Calculated properties

1. BaTi2As2O(103) [P4/mmm]: LDA workfunction 3.2 eV
2. Fe2CoGe [Pmmn]: r2SCAN magnetic moment per atom 1.7 μ_B/atom [experiment: Fe2CoGe (F-43m): saturation moment per atom = 1.25 μB (polycrystal, 5 K, SQUID magnetometry at 5 T)]
3. Y16Al15TiO48 [P-1]: r2SCAN0 volume 10 A^3/atom
4. CuCdF4 [I4/mcm]: r2SCAN+U+rVV10 modulus of rigidity (G) 37 GPa, elastic modulus (E) 100 GPa